- Sr2CrO3Cl (P4/nmm): r2SCAN+U formation energy -2.84 eV per atom
- paraelectric SrBi2Ta2O9 (I4/mmm, No. 139): r2SCAN+rVV10 density 9.04 g/cm³, energy above competing phases 16 meV/atom, cohesive energy 6.17 eV/atom; vs measured: SrBi2Ta2O9 (Cmc21): density = 8.801 g/cm³ (from XRD lattice parameters)
- Sc6Te2S (P21/c, No. 14): phonons alone in PBEsol, at 300 K mean free path of electrons at 300 K 2.3 nm
- Mg3MnTe4 (P-4m2): HSE highest vibration at Γ, without the longitudinal shift, in HSE06 287 cm⁻¹, strength of the strongest infrared line in HSE06 1077 km/mol per formula unit, strength per volume of all the infrared lines in HSE06 7.09 km/mol per Å³, share of the strongest infrared line in the strength of all, in HSE06 57 %, frequency of the strongest infrared line in HSE06 236 cm⁻¹
- ZnAl2O4 spinel (Fd-3m, No. 227): r2SCANh formation energy -2.93 eV per atom; vs measured: formation enthalpy = -3.0665 eV/atom (cubic, 298 K)
- Hf3Te (I-4, No. 82): r²SCAN shear modulus 44 GPa, Young's modulus 118 GPa
- chalcopyrite CdSiAs2: HSE lattice thermal conductivity along a at 300 K by the Boltzmann equation in HSE06 8.71 W/(m K), lattice thermal conductivity along b at 300 K by the Boltzmann equation in HSE06 8.71 W/(m K), lattice thermal conductivity along c at 300 K by the Boltzmann equation in HSE06 7.93 W/(m K), free path beyond which half of the heat is carried at 300 K by the Boltzmann equation in HSE06 270.7 nm, mean lattice thermal conductivity with one isotope of each element at 300 K by the Boltzmann equation in HSE06 8.57 W/(m K), share of the heat-carrying phonons' scattering that is by four-phonon collisions at 300 K by the Boltzmann equation in HSE06 13.1 %
- wolframite-type MgWO4: r2SCAN+U (remark: without LO-TO splitting) highest zone-center phonon 920 cm⁻¹; vs measured: highest zone-centre phonon = 917 cm⁻¹ (Raman spectroscopy)
- Bi5Rh2O12 (C2/m, No. 12): r²SCAN shear modulus 52 GPa, Young's modulus 139 GPa
- Er3Fe4Ge4 (Immm, No. 71): r²SCAN volume 17.3 Å³ per atom
- HfVIr (Cmcm, No. 63): r²SCAN volume 16.1 Å³ per atom
- Mg2CdWO6 (R3): r²SCAN (remark: without LO-TO splitting) highest zone-center phonon 800 cm⁻¹
- CdGa4Sb4S (Cm, No. 8): r2SCAN+rVV10 bulk modulus 56 GPa
- 3R-CuFeO2, gap: own, wavelength: 248, period: 100, width: 30, height: 150: r2SCAN+U, with independent particles film's refractive index n at 248 nm 2.26, film's extinction coefficient k at 248 nm 1.61
- MgZrN2 (I41/amd, No. 141): a model fitted to full electron-phonon transport (PBEsol, on bands fitted to HSE06's, with spin-orbit coupling) best power factor with holes, as a mean over directions, by a model fitted to full matrix elements 19 μW/(cm K²)
- AgCdGaTe3 (C222, No. 21): HSE calculated band gap 0.94 eV